Calculated properties

Formula  Symmetry  Case  measured  Method  Remark  Calculated band gap Eg [eV]
ScGa5N6  P3m1, No. 156  lattice parameters set to ScAl5N6 values  -  DFT (PBEsol)  -  2.47
BaTiO3  Amm2  +0.75% shear strain between [001] and [010]  BaTiO3 (P4mm): band gap 3.3 eV (n-type)  HISS  -  4.43
TaNbO2Br4I2  Cm  +0.8% uniaxial strain along [001]  -  HSEsol  -  1.70
fergusonite LuNbO4  -  (001) plane strained biaxially by +2%  -  hybrid DFT (HSE06)  -  5.46
LuSbO4  I41/a, No. 88  -  -  hybrid DFT (HSE06)  -  4.19
CuNiO2  C2/m  -  CuNiO2 (phase not stated): band gap 2.4 eV (sol-gel film, grain size 115 nm)  DFT (r2SCAN)  doubtful  0.33
InGa6P5As2  R3m, No. 160  under uniaxial strain of -0.75% in the [11-20] direction  -  hybrid DFT (HSE06)  -  1.27
ordered Hf0.75Ti0.25N  I4/mmm, No. 139  -  -  r2SCAN+SOC  -  0.00
SiSSe  C2/m, No. 12  -  -  HSE06+D3  -  3.41
ZnHfO3  R-3, No. 148  -  -  DD-RSH-CAM  -  7.11
BaMgAu2Sn  F222, No. 22  -  -  HSE12s  -  0.00
MnS2  P-3m1, No. 164  -  MnS2 (Pa-3): band gap 2.0 eV (approximate value quoted from Zhou et al.)  hybrid DFT (HSE06)  -  0.24
Sr2PoS  P4/mmm  -  -  B3PW91  -  3.00
SnSi5  I-4m2  -  -  DFT (PBEsol)  -  0.18
ordered Cd0.2Zn0.8Te  R3m, No. 160  -  -  hybrid DFT (HSE06)  -  1.83
Zn2Sc3InO8  R-3m, No. 166  -  -  hybrid DFT (HSE06)  -  4.63
Mg2SiO4  P-3m1, No. 164  under uniaxial strain of +2.4% in the [1-100] direction  unstrained Mg2SiO4 (forsterite, Pnma): band gap 8.8 eV (298 K, approximate value)  HSE12  -  7.12
Sr2AuP  R3m, No. 160  lattice parameters set to Ba2AuP values  -  optB88-vdW  -  0.66
ZrNb2N3  P4/nmm  -  -  hybrid DFT (HSE06)  -  0.00
HgSbP  Cm, No. 8  under uniaxial strain of +0.8% in the [010] direction  -  DFT (LDA)  -  0.00
RuCo2Ga  Fm-3m, No. 225  -  -  hybrid DFT (HSE06)  -  0.00
ordered In0.75Ga0.25Te0.5Se0.25S0.25  Cm, No. 8  under +4.5% shear between [001] and [010]  -  r2SCAN+D3(BJ)  -  0.87
La2PtSi2Ge  Pmm2, No. 25  -  -  DFT (r2SCAN)  -  0.00
Cs2PtH6  Fm-3m, No. 225  -  -  HSEsol  -  4.81
AlB2-type ZrB2  -  under uniaxial strain of -2.4% in the [1-100] direction  -  DFT (r2SCAN)  -  0.00
Hg2CdSTe2  Cm  on the lattice of Hg2ZnSTe2  -  HISS+SOC  -  0.67
Sn2GeSi2C  Cm, No. 8  -  -  hybrid DFT (HSE06)  -  0.00
Pt3TeSOSe3  Cm  -  -  r2SCAN+rVV10  -  0.17
FeBe3  P4/mmm, No. 123  -  -  r2SCAN-L  not the ground state; doubtful: it relaxed to a cell whose proportions differ from the given one's by over 8%  0.00
Ti2N  R-3m, No. 166  lattice parameters set to Mo2N values  -  hybrid DFT (HSE06)  -  0.00
ordered Mo0.5W0.5SSe  Cm, No. 8  -  Mo0.5W0.5SSe (alloy, P63/mmc): optical gap 1.74 eV (nanostructure, UV-Vis absorbance)  hybrid DFT (HSE06)  -  1.45
Y2Sc2AlN5  R3m, No. 160  under uniaxial strain of -2% in the [1-100] direction  -  CAM-B3LYP+SOC  -  3.91